DFT results

Calculations on the (213) surface of tetragonal Cs₂AsCl₅ (space group I4mm) with r2SCAN+rVV10 yield a surface energy σ of 0.2 J/m².
Calculations on the (010) surface of orthorhombic Sc₃Co₂Si₃ (scandium cobalt silicide) (space group Cmcm) with DFT-r2SCAN yield a surface energy σ of 1.4 J/m².
Calculations on rhombohedral intermetallic Pt₂Au₃ (space group R3̄m) with r2SCAN+rVV10 yield a ρ of 19.98 g/cm³, an E_compound − E_competing phases of 17 meV atom⁻¹, a cohesive energy of 4.66 eV per atom and an electronic DOS g(E_F) of 0.43 per eV per atom.
Calculations on orthorhombic intermetallic MnCo₅ (space group Cmmm) with DFT-r2SCAN yield a magnetic moment of 2.1 μ_B/atom.
Calculations on La8Ge5Bi (space group I-4) (species: N2 O2) with DFT-r2SCAN yield a −ΔE_rxn for N₂ uptake of 5.28 eV per molecule, a N₂ uptake by weight in the first reaction step of 0.6 %, a −ΔE_rxn for O₂ uptake of 11.75 eV per molecule and an O₂ uptake by weight in the first reaction step of 0.7 %.
Calculations on chalcopyrite BeSiAs₂ (space group I4̄2d) with G0W0 with spin-orbit coupling yield a calculated energy gap of 1.8 eV.
With DFT-HSE06, we obtain for LaZn3As3 (space group Pnma) a calculated energy gap of 0.4 eV.
With r2SCAN+rVV10, we obtain for monoclinic Sc₃In₂Te₆ (scandium indium telluride) (space group C2/m) a degree of elongation of the equilibrium particle shape of 1.04, a degree of flatness of the equilibrium particle shape of 1.838, a fractional area of the dominant set of symmetry-equivalent faces on the Wulff polyhedron of 39 %, a surface energy weighted by Wulff facet area fractions of 0.38 J/m², a formation energy at a particle size of 5 nm of -0.958 eV per atom and a sphericity Ψ of the equilibrium particle shape of 0.85.
With a fit to the RPA's screening (on r2SCAN's bands), we obtain for tetragonal Ga₂TeS₂ (space group I4₁md) a range-separation parameter of 1.21 Å⁻¹.
With DFT-r2SCAN, we obtain for monoclinic CaPd₃Sb₂ (calcium palladium antimonide) (space group C2/m) a magnetic moment of 0.0 μ_B/atom.
With r2SCAN+D4, we obtain for monoclinic Sb₃Se₄ (space group C2/m) a magnetic moment of 0.0 μ_B/atom.
Calculations on the (102) surface of SrMg6In2 (space group P4/mmm) with DFT-r2SCAN yield a vacuum work function of 3.6 eV.
With r2SCAN+rVV10, we obtain for tetragonal Al₂SnTe (aluminum tin telluride) (space group I4̄2d) a magnetic moment of 0.0 μ_B/atom.
Calculations on the (201) surface of orthorhombic ZrFeSi (zirconium iron silicide) (space group Pnma) with DFT-r2SCAN yield a vacuum work function of 3.9 eV.
Calculations on LiGe2N3 (space group Cmc21) with r2SCAN+rVV10 yield a magnetic moment of 0.0 μ_B/atom.
Calculations on the (100) surface of orthorhombic SnCu₂Se₂S (space group Cmc2₁) with r2SCAN+rVV10 yield an ionization potential (IP) of 4.9 eV.
With r2SCAN+rVV10, we obtain for monoclinic MnTiSe₄ (manganese titanium selenide) (space group P2/m) an interlayer sliding barrier of 1.99 meV/Å^2 and an interlayer sliding barrier (at the harder gap if there are two) of 1.99 meV/Å^2.
Calculations on hexagonal CaAgP (calcium silver phosphide) (space group P6̄2m) with DFT-r2SCAN yield a ΔH_f of -0.9 eV per atom.
Calculations on Bi15FeV16O64 (space group I-4m2) with DFT-r2SCAN (remark: the magnetic order is undecided) yield a magnetic moment of 0.1 μ_B/atom.
With DFT-r2SCAN, we obtain for monoclinic TaVMo₂B₄ (tantalum vanadium molybdenum boride) (space group Cm) an atomic volume of 10 Å3/atom.
With LDA against the same structure relaxed again, we obtain for Fe2P-type Pt₂Ge (compare: structure) a ΔE (LDA) relative to the lower-lying structure reported for this attempt of 34 meV atom⁻¹.
With DFT-r2SCAN, we obtain for tetragonal intermetallic Sc₄AgZn₃ (space group P4/mmm) a magnetic moment of 0.0 μ_B/atom.
With r2SCAN+rVV10, for its lowest face, we obtain for tetragonal Zr₂CuSb₃ (zirconium copper antimonide) (space group P4̄m2) a specific surface energy of 0.89 J/m² and a work function Φ of 4.71 eV.
With DFT-r2SCAN, we obtain for tetragonal intermetallic Hf₄MoIr₃ (space group I4/mmm) an atomic volume of 17 Å3/atom.
With DFT-r2SCAN, we obtain for the (212) surface of orthorhombic CaZnO₂ (calcium zinc oxide) (space group Pnma) a surface energy σ of 1.2 J/m².
With DFT-r2SCAN, we obtain for rhombohedral Sb₃AsTe₃ (space group R3̄m) an atomic volume of 32 Å3/atom.
Calculations on I on the Te site (I_Te) in monoclinic Zn₃TeS₂ (space group Cc) with a hydrogen-like model (on r2SCAN's band mass) (remark: a hydrogen-like estimate) yield a depth of the donor charge transition level from the CBM of 0.03 eV and a distance of the deepest charge transition level from the closer band edge of 0.03 eV.
With r2SCAN+rVV10, we obtain for rhombohedral ErInTe₂ (erbium indium telluride) (space group R3̄m) a ρ of 6.83 g/cm³ and an E_compound − E_competing phases of 22 meV atom⁻¹.
Calculations on orthorhombic Sm₃Co₂Ge₃ (samarium cobalt germanide) (space group Cmcm) (pH: 7) with a Pourbaix diagram (r2SCAN, with tabulated energies of ions and oxides) yield a Pourbaix decomposition energy at pH 7 and 1.23 V of 5.70 eV per atom, a dissolved plus gaseous atom fraction on an O- and H-free basis (pH = 7, E = 1.23 V) of 75 % and a volume ratio of oxygen-containing solid products to the parent phase at pH 7 and 1.23 V of 0.4.
With DFT-PBEsol, we obtain for cubic Y₄Ge₃ (yttrium germanide) (space group I4̄3d) a ρ of 5.71 g/cm³, an E_compound − E_competing phases of -10 meV atom⁻¹ and an electronic DOS g(E_F) of 0.09 per eV per atom.
With r2SCAN+rVV10, we obtain for monoclinic Tb₃SnTe₂ (terbium tin telluride) (space group C2/c) a shear modulus G of 38 GPa and a Young's modulus of elasticity of 96 GPa.
Calculations on monoclinic CoNbO₄ (cobalt niobium oxide) (space group C2/m) with evGW0 yield a calculated energy gap of 2.2 eV.